{"formula": "monoclinic yttrium zirconium tantalum arsenide Y4ZrTa3As4", "sg": "C2/m, no. 12", "xc": "PET-OMat-S (machine-learned potential)", "arithmetic mean of the Voigt and Reuss shear moduli [GPa]": 57.00, "E_Hill [GPa]": 144.9, "frequency of the highest optical mode at Γ in the computed cell [cm^-1]": 242.4, "YZrAs–YTaAs mixing energy (I4/mmm endmembers as reference) [meV atom⁻¹]": 8.928, "Poisson's ratio ν_H in the Hill approximation": 0.271, "longitudinal acoustic velocity (polycrystalline average) [km/s]": 4.617}
{"formula": "orthorhombic Sc2SiO5 (scandium oxyorthosilicate)", "sg": "Cmc21, no. 36", "xc": "MACE-MPA-0 (machine-learned potential)", "arithmetic mean of the Voigt and Reuss shear moduli [GPa]": 66.93, "E_Hill [GPa]": 168.8, "Poisson's ratio ν_H in the Hill approximation": 0.261, "longitudinal acoustic velocity (polycrystalline average) [km/s]": 7.725, "polycrystalline transverse sound velocity [km/s]": 4.393, "Θ_D (elastic) [K]": 637.7}
{"formula": "trigonal zirconium titanium molybdenum nitride ZrTi4MoN6", "sg": "P3m1, no. 156", "xc": "PET-OMAD-S (machine-learned potential)", "arithmetic mean of the Voigt and Reuss shear moduli [GPa]": 132.2, "E_Hill [GPa]": 340.1, "C11 [GPa]": 429.7, "C12 [GPa]": 150.5, "C13 [GPa]": 212.0, "C33 [GPa]": 382.7}
{"formula": "α-quartz silicon dioxide", "sg": "P3221, no. 154", "xc": "PET-OMAD-S (machine-learned potential)", "arithmetic mean of the Voigt and Reuss shear moduli [GPa]": 40.87, "E_Hill [GPa]": 87.55, "C11 [GPa]": 79.69, "C12 [GPa]": 6.73, "C13 [GPa]": 10.69, "C33 [GPa]": 91.72, "experimental value": "shear modulus 45 GPa (quartz, isotropic polycrystalline average), Young's modulus 76 GPa (quartz, single crystal, whisker, along whisker axis), C11 86.74 GPa (quartz, single crystal, 298 K), C12 6.99 GPa (alpha quartz, single crystal), C13 11.91 GPa (quartz, trigonal, single crystal, 298 K), C33 107.2 GPa (quartz, single crystal, 293 K)"}
{"formula": "tetragonal titanium platinum tin silicide Ti2Pt2SnSi", "sg": "P-4m2, no. 115", "xc": "r2SCAN", "arithmetic mean of the Voigt and Reuss shear moduli [GPa]": 70.18, "E_Hill [GPa]": 184.3, "frequency of the highest optical mode at Γ in the computed cell [cm^-1]": 342.0, "TiPtSn–TiPtSi mixing energy (F-43m endmembers as reference) [meV atom⁻¹]": 24.84, "Poisson's ratio ν_H in the Hill approximation": 0.313, "longitudinal acoustic velocity (polycrystalline average) [km/s]": 5.194}
{"formula": "tetragonal Ti-Pt compound TiPt2", "sg": "I4/mmm, no. 139", "xc": "PET-OMat-S (machine-learned potential)", "remark": "doubtful: the cell is unstable against strain in DFT", "arithmetic mean of the Voigt and Reuss shear moduli [GPa]": 34.06, "E_Hill [GPa]": 96.76, "C11 [GPa]": 218.1, "C12 [GPa]": 216.6, "C13 [GPa]": 168.1, "C33 [GPa]": 279.1}
{"formula": "zinc blende SiGe", "case": "at 3 GPa", "xc": "PET-OMAD-S (machine-learned potential)", "arithmetic mean of the Voigt and Reuss shear moduli [GPa]": 46.62, "E_Hill [GPa]": 119.3, "C11 [GPa]": 133.6, "C12 [GPa]": 68.33, "C44 [GPa]": 59.22, "Poisson's ratio ν_H in the Hill approximation": 0.279}
{"formula": "tetragonal Hg2STe", "sg": "I-42d, no. 122", "xc": "PBEsol", "arithmetic mean of the Voigt and Reuss shear moduli [GPa]": 14.60, "E_Hill [GPa]": 39.91, "C11 [GPa]": 60.87, "C12 [GPa]": 44.19, "C13 [GPa]": 44.63, "C33 [GPa]": 60.52}
{"formula": "cubic barium zirconium lead oxide Ba2ZrPbO6", "sg": "Fm-3m, no. 225", "xc": "SevenNet-l3i5 (machine-learned potential)", "arithmetic mean of the Voigt and Reuss shear moduli [GPa]": 69.44, "E_Hill [GPa]": 177.9, "frequency of the highest optical mode at Γ in the computed cell [cm^-1]": 723.5, "Poisson's ratio ν_H in the Hill approximation": 0.281, "longitudinal acoustic velocity (polycrystalline average) [km/s]": 5.710, "polycrystalline transverse sound velocity [km/s]": 3.152}
{"formula": "monoclinic strontium aluminum oxide Sr2Al2O5", "sg": "C2/m, no. 12", "xc": "PET-OMat-S (machine-learned potential)", "arithmetic mean of the Voigt and Reuss shear moduli [GPa]": 60.42, "E_Hill [GPa]": 152.8, "Poisson's ratio ν_H in the Hill approximation": 0.265, "longitudinal acoustic velocity (polycrystalline average) [km/s]": 6.603, "polycrystalline transverse sound velocity [km/s]": 3.734, "Θ_D (elastic) [K]": 523.6}
{"formula": "monoclinic Ge5Sn3C6", "sg": "Cm, no. 8", "xc": "PET-MAD-S 1.6 (machine-learned potential)", "arithmetic mean of the Voigt and Reuss shear moduli [GPa]": 38.32, "E_Hill [GPa]": 96.15, "Poisson's ratio ν_H in the Hill approximation": 0.255, "longitudinal acoustic velocity (polycrystalline average) [km/s]": 4.471, "polycrystalline transverse sound velocity [km/s]": 2.565, "Θ_D (elastic) [K]": 335.8}
{"formula": "hexagonal La-Ag-Cu-Ga compound LaAgCuGa3", "sg": "P-6m2, no. 187", "xc": "PET-MAD-S 1.6 (machine-learned potential)", "arithmetic mean of the Voigt and Reuss shear moduli [GPa]": 35.39, "E_Hill [GPa]": 90.73, "C11 [GPa]": 105.3, "C12 [GPa]": 40.65, "C13 [GPa]": 47.36, "C33 [GPa]": 154.2}
{"formula": "monoclinic SiGeS2Se2", "sg": "P21, no. 4", "xc": "HSE06+D3(BJ)", "arithmetic mean of the Voigt and Reuss shear moduli [GPa]": 10.52, "E_Hill [GPa]": 26.60, "frequency of the highest optical mode at Γ in the computed cell [cm^-1]": 557.0, "SiSSe–GeSSe mixing energy (P21/c endmembers as reference) [meV atom⁻¹]": -0.050, "Poisson's ratio ν_H in the Hill approximation": 0.264}
{"formula": "monoclinic Ra2SrSeS2", "sg": "C2/c, no. 15", "xc": "PET-MAD-S 1.6+D3(BJ) (machine-learned potential)", "arithmetic mean of the Voigt and Reuss shear moduli [GPa]": 23.71, "E_Hill [GPa]": 60.91, "frequency of the highest optical mode at Γ in the computed cell [cm^-1]": 236.6, "Ra2SrS3–Ra2SrSe3 mixing energy (Immm endmembers as reference) [meV atom⁻¹]": 6.344, "Poisson's ratio ν_H in the Hill approximation": 0.285, "longitudinal acoustic velocity (polycrystalline average) [km/s]": 3.753}
{"formula": "tetragonal Y4AsS3", "sg": "I4/mmm, no. 139", "xc": "PET-MAD-S 1.6 (machine-learned potential)", "arithmetic mean of the Voigt and Reuss shear moduli [GPa]": 43.09, "E_Hill [GPa]": 111.0, "C11 [GPa]": 213.7, "C12 [GPa]": 25.08, "C13 [GPa]": 24.92, "C33 [GPa]": 210.3}
{"formula": "rhombohedral rubidium lithium strontium phosphide Rb2Li2SrP2", "sg": "R-3m, no. 166", "xc": "PBEsol", "arithmetic mean of the Voigt and Reuss shear moduli [GPa]": 5.17, "E_Hill [GPa]": 12.48, "C11 [GPa]": 38.99, "C12 [GPa]": -0.45, "C13 [GPa]": 2.52, "C33 [GPa]": 4.26}
{"formula": "tetragonal Mg-Sc-Cu compound Mg3Sc4Cu", "sg": "P4/mmm, no. 123", "xc": "SevenNet-0 (machine-learned potential)", "remark": "doubtful: it relaxed to a cell whose proportions differ from the given one's by over 8%", "arithmetic mean of the Voigt and Reuss shear moduli [GPa]": 15.71, "E_Hill [GPa]": 43.40, "C11 [GPa]": 80.84, "C12 [GPa]": 58.85, "C13 [GPa]": 55.22, "C33 [GPa]": 61.00}
{"formula": "hexagonal potassium cadmium antimonide KCdSb", "sg": "P63/mmc, no. 194", "xc": "PBEsol", "arithmetic mean of the Voigt and Reuss shear moduli [GPa]": 16.00, "E_Hill [GPa]": 39.22, "C11 [GPa]": 79.54, "C12 [GPa]": 30.02, "C13 [GPa]": 8.36, "C33 [GPa]": 19.65}
{"formula": "tetragonal beryllium tin antimonide BeSnSb2", "sg": "I-42d, no. 122", "xc": "PET-OMAD-S (machine-learned potential)", "arithmetic mean of the Voigt and Reuss shear moduli [GPa]": 25.56, "E_Hill [GPa]": 65.56, "C11 [GPa]": 74.48, "C12 [GPa]": 39.23, "C13 [GPa]": 38.85, "C33 [GPa]": 69.71}
{"formula": "NiRhSi4", "sg": "P4/mmm", "xc": "PET-OMAD-S (machine-learned potential)", "arithmetic mean of the Voigt and Reuss shear moduli [GPa]": 54.29, "E_Hill [GPa]": 146.4, "frequency of the highest optical mode at Γ in the computed cell [cm^-1]": 420.9, "NiSi2–RhSi2 mixing energy (Fm-3m endmembers as reference) [meV atom⁻¹]": -30.16, "Poisson's ratio ν_H in the Hill approximation": 0.348, "longitudinal acoustic velocity (polycrystalline average) [km/s]": 6.537}
{"formula": "cubic Sc-Rh-Cd compound ScRhCd4", "sg": "F-43m, no. 216", "xc": "PBEsol", "arithmetic mean of the Voigt and Reuss shear moduli [GPa]": 47.11, "E_Hill [GPa]": 122.5, "C11 [GPa]": 170.9, "C12 [GPa]": 67.83, "C44 [GPa]": 44.36, "frequency of the highest optical mode at Γ in the computed cell [cm^-1]": 288.2}
{"formula": "LaTeO", "sg": "I4/mmm", "xc": "PBEsol", "arithmetic mean of the Voigt and Reuss shear moduli [GPa]": 21.03, "E_Hill [GPa]": 57.21, "C11 [GPa]": 125.0, "C12 [GPa]": 51.49, "C13 [GPa]": 38.66}
{"formula": "MgHg3Se4", "sg": "P-43m", "xc": "PET-OMAD-S (machine-learned potential)", "arithmetic mean of the Voigt and Reuss shear moduli [GPa]": 14.14, "E_Hill [GPa]": 38.72, "frequency of the highest optical mode at Γ in the computed cell [cm^-1]": 267.3, "MgSe–HgSe mixing energy (F-43m endmembers as reference) [meV atom⁻¹]": 9.596, "Poisson's ratio ν_H in the Hill approximation": 0.369, "longitudinal acoustic velocity (polycrystalline average) [km/s]": 3.128}
{"formula": "perovskite KMgF3", "sg": "Pm-3m", "xc": "PET-OMAD-S (machine-learned potential)", "arithmetic mean of the Voigt and Reuss shear moduli [GPa]": 45.97, "E_Hill [GPa]": 113.7, "C11 [GPa]": 137.5, "C12 [GPa]": 39.28, "C44 [GPa]": 44.00, "frequency of the highest optical mode at Γ in the computed cell [cm^-1]": 496.7, "experimental value": "shear modulus 48.86 GPa (perovskite, single crystal, 298 K, Hill average of single-crystal constants, ultrasonic pulse), C11 138 GPa, C12 44.1 GPa (298 K, ultrasonic pulse superposition), C44 49.83 GPa"}
{"formula": "tetragonal CaZnSi2N4", "sg": "I-4, no. 82", "xc": "PET-MAD-S 1.6 (machine-learned potential)", "arithmetic mean of the Voigt and Reuss shear moduli [GPa]": 84.72, "E_Hill [GPa]": 216.9, "C11 [GPa]": 312.2, "C12 [GPa]": 93.44, "C13 [GPa]": 138.8, "C33 [GPa]": 166.8}
{"formula": "orthorhombic scandium lanthanum silicide ScLaSi2", "sg": "Amm2, no. 38", "xc": "PET-OMat-S (machine-learned potential)", "arithmetic mean of the Voigt and Reuss shear moduli [GPa]": 41.32, "E_Hill [GPa]": 104.8, "Poisson's ratio ν_H in the Hill approximation": 0.268, "longitudinal acoustic velocity (polycrystalline average) [km/s]": 5.405, "polycrystalline transverse sound velocity [km/s]": 3.044, "Θ_D (elastic) [K]": 358.0}
{"formula": "trigonal zirconium hafnium niobium nitride Zr3Hf2NbN6", "sg": "P3m1, no. 156", "xc": "MACE-MPA-0 (machine-learned potential)", "arithmetic mean of the Voigt and Reuss shear moduli [GPa]": 121.6, "E_Hill [GPa]": 316.6, "C11 [GPa]": 420.5, "C12 [GPa]": 176.5, "C13 [GPa]": 203.7, "C33 [GPa]": 392.6}
{"formula": "tetragonal Ti2Pt2GeSi", "sg": "P-4m2, no. 115", "xc": "PET-OMAD-S (machine-learned potential)", "arithmetic mean of the Voigt and Reuss shear moduli [GPa]": 64.12, "E_Hill [GPa]": 170.2, "C11 [GPa]": 262.3, "C12 [GPa]": 95.08, "C13 [GPa]": 134.5, "C33 [GPa]": 221.6}
{"formula": "rhombohedral Na3WO3F3", "sg": "R3, no. 146", "xc": "PET-MAD-S 1.6 (machine-learned potential)", "arithmetic mean of the Voigt and Reuss shear moduli [GPa]": 27.85, "E_Hill [GPa]": 70.87, "C11 [GPa]": 96.75, "C12 [GPa]": 38.94, "C13 [GPa]": 32.06, "C33 [GPa]": 73.23}
{"formula": "trigonal sodium lithium zirconium fluoride NaLiZrF6", "sg": "P312, no. 149", "xc": "PET-MAD-S 1.6 (machine-learned potential)", "arithmetic mean of the Voigt and Reuss shear moduli [GPa]": 28.72, "E_Hill [GPa]": 73.21, "frequency of the highest optical mode at Γ in the computed cell [cm^-1]": 571.6, "Na2ZrF6–Li2ZrF6 mixing energy (P-31m endmembers as reference) [meV atom⁻¹]": 13.43, "Poisson's ratio ν_H in the Hill approximation": 0.275, "longitudinal acoustic velocity (polycrystalline average) [km/s]": 5.129}
{"formula": "Hg2Zn2SeS3", "sg": "C2", "xc": "PET-OMAD-S (machine-learned potential)", "arithmetic mean of the Voigt and Reuss shear moduli [GPa]": 22.87, "E_Hill [GPa]": 61.33, "frequency of the highest optical mode at Γ in the computed cell [cm^-1]": 310.6, "HgZnS2–HgZnSe2 mixing energy (I-42d endmembers as reference) [meV atom⁻¹]": 3.544, "Poisson's ratio ν_H in the Hill approximation": 0.341, "longitudinal acoustic velocity (polycrystalline average) [km/s]": 3.833}
{"formula": "CuAu-ordered CuInS2", "sg": "P-4m2", "xc": "SOGGA", "arithmetic mean of the Voigt and Reuss shear moduli [GPa]": 25.62, "E_Hill [GPa]": 69.38, "C11 [GPa]": 126.3, "C12 [GPa]": 45.17, "C13 [GPa]": 68.13, "C33 [GPa]": 98.89}